DFT results

With PBEsol, we obtain for NiSb (Fm-3m) an electronic DOS in a window of about ±0.2 eV centered on the Fermi energy of 0.629 states/eV per atom, a Fermi velocity averaged over the Fermi surface of 8.904 10⁵ m/s and a structural energy difference relative to the P63/mmc form of 291.9 meV per atom. With PBE, we obtain for Zn3MgCa2O6 (R3) (remark: doubtful) a hole conductivity effective mass (directional harmonic mean) of 0.901 m0. Calculations on AlPO4 (I-4) with LDA yield a mean atomic volume of 13 A^3/atom. Measurements on it find a volume of 12.94 Å³/atom (diffraction). With r2SCAN, we obtain for La2InAl2Sb (Imm2) (-2% biaxial strain in the (001) plane) an E(ε) − E(0) of 7.752 meV per atom and an avg. in-plane stress (+ = tension) of -2.261 GPa. Calculations on WFeCu2Sb2 (P4mm) (+1.5% uniaxial strain along [110]) with PET-OMat-S (machine-learned potential) yield an E(ε) − E(0) of 1.719 meV per atom and a σ (uniaxial, tension positive) of 2.238 GPa. Calculations on ordered Sn0.4375Si0.5625 (R3m) with PBEsol yield a lattice parameter a of 4.180 Å, a unit-cell parameter c of 82.34 Å, a density of 4.333 g/cc, a mean nearest-neighbour distance of 2.489 Å, a shortest Sn–X distance (X in the first shell) of 2.572 Å and a longest Sn–X distance (X = first-shell neighbor) of 2.823 Å. With optB88-vdW, we obtain for Sb2Te3 (R-3m) (+2% biaxial strain in the (0001) plane) (remark: without LO-TO splitting) an ω_max(Γ) of 149 cm⁻¹. Experiment gives unstrained Sb2Te3 (rhombohedral, R-3m) a highest zone-centre phonon of 165 cm⁻¹ (Raman spectroscopy). Calculations on AlCo (P63/mmc) (FM) with PBE (remark: doubtful: it includes the strain energy of another functional's geometry) yield an E_form of -0.3 eV atom⁻¹. In experiments on AlCo (Pm-3m), the formation enthalpy is -26 kcal/mol (298 K). Calculations on tetragonal WSi2 (ε_[100] = -2%, uniaxial) with PBE+SOC yield an electronic DOS in a window of about ±0.2 eV centered on the Fermi energy of 0.098 states/eV per atom. With PBE, we obtain for ZrRb4Se4 (P-43m) ((110)-plane biaxial strain: -1%) (remark: doubtful) an effective mass of electrons of 0.45 m0. Calculations on Ti2LaKO6 (Amm2) with PBEsol yield a mean atomic volume of 12 A^3/atom. With MACE-MPA-0 (machine-learned potential), we obtain for ZnHg2S3 (P3m1) (at the lattice parameters of Cd2ZnS3) (remark: without LO-TO splitting) an ω_max(Γ) of 302 cm⁻¹. With LDA, we obtain for InAgTi2 (P4mm) a mean atomic volume of 17 A^3/atom. With LDA, we obtain for SnTi3O8 (C2/m) ((001)-plane biaxial strain: +1.2%) a hole conductivity effective mass (directional harmonic mean) of 2.277 m0, an E(ε) − E(0) of 2.649 meV per atom and an avg. in-plane stress (+ = tension) of 3.587 GPa. Calculations on Hg2GaK (F-43m) (at the lattice parameters of KIn2Ga) with PET-MAD-S 1.6 (machine-learned potential) yield an elastic stiffness c11 of 23.96 GPa, an elastic stiffness c12 of 22.94 GPa and an elastic stiffness c44 of -20.06 GPa. Calculations on GeSb2Se2Te2 (I-4m2) with PBE yield an E_form of -0.1 eV atom⁻¹. Calculations on MoW2O9 (Cmmm) ((001)-plane biaxial strain: +1%) with PBEsol (remark: doubtful: the gap is so narrow that the bands may be inverted) yield a hole conductivity effective mass (directional harmonic mean) of 1.868 m0. Calculations on TiNbTaN3 (P-62m) with PBE (remark: doubtful: it includes the strain energy of another functional's geometry) yield an E_form of -1.4 eV atom⁻¹. With mBJ, we obtain for PbAl2ZrO6 (I-42m) (remark: doubtful) a hole conductivity effective mass (directional harmonic mean) of 0.876 m0. With B3LYP, we obtain for Ge3Si (R3m) (+1.2% shear strain between [0001] and [11-20]) a theoretical lowest direct bandgap of 1.392 eV. Calculations on FePd3 (C2/m) (at the lattice parameters of Ni3Fe) with WC yield an electronic DOS in a window of about ±0.2 eV centered on the Fermi energy of 1.038 states/eV per atom, a Fermi velocity averaged over the Fermi surface of 3.557 10⁵ m/s, a spin polarization ratio near the Fermi energy of -0.52 % and a largest atomic spin magnetic moment of 2.435 μB. In the lab, unstrained FePd3 (Pm-3m) shows an ordered moment of 3 μB (for Fe, neutron diffraction). Calculations on AlB5N3P3 (Amm2) with r²SCAN+rVV10 yield an effective mass of electrons of 0.26 m0. With PET-MAD-S 1.6 (machine-learned potential), we obtain for TiS2 (P42/nmc) (pressure: 8 GPa) a mean atomic volume of 17 A^3/atom. When TiS2 (C2/m) at ambient pressure is measured, the volume is 39.12 Å³/atom (diffraction). Calculations on a sheet of SnSe2 (+2.4% biaxial strain in its plane) with PBE yield an ionization potential (IP) of 6.2 eV.